DFT-LDA gives the (101̄0) surface plane of B4 MgSe (14.6 Å thick film) an EA of 3.88 eV.

rev-vdW-DF2 predicts that a sheet of BaSnF4 (P4/nmm) (2 layers) has an EA of 2.26 eV.

rSCAN predicts that the (110) surface plane of rock-salt LiCl (Fm3̄m) (5.4 Å thick film) has an EA of 1.44 eV.

DFT (PBE) predicts that the (100) surface plane of Ge3 Si2 Sn1 (I4̄m2) (hydrogen-terminated film, 6.1 Å thick) has an EA of 3.42 eV.

DFT (PBE) gives the (112̄0) surface plane of Al2 B1 In1 Sb4 (R3m) (4.2 Å thick film) an EA of 3.71 eV.

DFT (PBEsol) gives the (001) surface plane of γ-LiAlO₂ (11.0 Å thick film) an EA of 2.50 eV.

In the lab, SnSe (orthorhombic (GeS-type, Pnma)) shows an electron affinity of 4.03 eV ((100) face, photoemission plus optical absorption). DFT-LDA gives a 2D sheet of alpha-SnSe (2 layers thick) an EA of 3.89 eV.

When GeS (Pnma) is measured, the electron affinity is 4.11 eV (photoemission ionisation energy minus band gap). vdW-DF predicts that a sheet of orthorhombic GeS (Pnma) (3 layers) has an EA of 3.54 eV.

HSE06@PBE predicts that the (010) surface of Ga6PAs5 (Cm) (12.1 Å film) has an EA of 3.70 eV.

DFT (PBEsol) gives the (110) surface plane of chalcopyrite BeSnP₂ (9.5 Å thick film) an EA of 4.86 eV.

When SnO2 (P42/mnm) is measured, the electron affinity is 4.5 eV. DFT (PBE) gives the (001) surface plane of alpha-PbO2-type SnO₂ (10.6 Å thick film) an EA of 6.80 eV.

DFT (PBEsol) predicts that the (100) surface of SnSiO4 (P21) (9.3 Å film) has an EA of 5.69 eV.

DFT (PBE) gives the (110) surface plane of Hf1 Mg1 N2 (I4̄2d) (8.6 Å thick film) an EA of 2.67 eV.

LAK gives a 2D sheet of ordered Sn₀.₅Ge₀.₅S₂ an EA of 5.34 eV.

HSE06@PBE gives a 2D sheet of Mo1 Se1 Te1 (P6₃mc) (thickness 1 layer) (remark: doubtful) an EA of 3.77 eV.

DFT (PBE) predicts that the (0001) surface plane of hexagonal GeO₂ (7.5 Å thick film) has an EA of 5.11 eV.

DFT (PBEsol) gives the (010) surface plane of ordered AlP₀.₂As₀.₈ (Cm) (6.0 Å thick film) an EA of 5.17 eV.

As measured, ZnS (cubic, F-43m) has an electron affinity of 3.9 eV (298 K). DFT-LDA predicts that the (10-10) surface of wurtzite ZnS (P63mc) (9.8 Å film) has an EA of 4.09 eV.

DFT (PBEsol) predicts that a slab cut parallel to the (100) plane of ordered Hf₀.₅Ti₀.₅O₂ (~12 Å thick, indexed on the ordered crystal's axes, outermost O replaced by Se) has an EA of 4.71 eV.

Experiment gives Hf1 O2 (phase not stated) an electron affinity of 2.5 eV. DFT (PBE) predicts that the (100) surface plane of Hf1 O2 (P4₂/nmc) (7.1 Å thick film) has an EA of 1.99 eV.

HSE06@PBE gives the (11-20) surface of Mg2ZnS3 (P-3m1) (3.6 Å film) an EA of 3.22 eV.

WC predicts that the (112̄0) surface plane of Ge4 S1 Sn1 Te4 (R3m) (6.3 Å thick film) has an EA of 4.25 eV.

DFT (PBEsol) predicts that the (10-10) surface of SnGe (P-3m1) (3.7 Å film, hydrogen-capped) has an EA of 4.06 eV.

DFT (PBE) gives a neutral vacancy on the Se sublattice (VSe) (site 2 of 3) in a sheet of Sb2 Se3 (30-atom simulation cell) an EA of 4.39 eV.